Simulation summary

Na₂ZnSnSe₂S₂ (C2, #5) was studied in DFT (PBEsol), where its volume equals 26.1 Å³/atom.
Cd₂SnO₄ (Pbam, #55) was studied in r2SCAN+rVV10, where its volume equals 12.5 Å³/atom. As measured, Cd2SnO4 (Pbam) has a volume of 12.51 Å³/atom (diffraction).
ordered Hf₀.₇₅Zr₀.₂₅O₂ (P1, #1) was studied in r2SCAN meta-GGA, where its volume equals 11.2 Å³/atom.
Within HSE06 hybrid DFT, double perovskite Sr2AlTaO6 (Fm-3m) (at 10 GPa) is found to have a volume of 11.2 Å³/atom.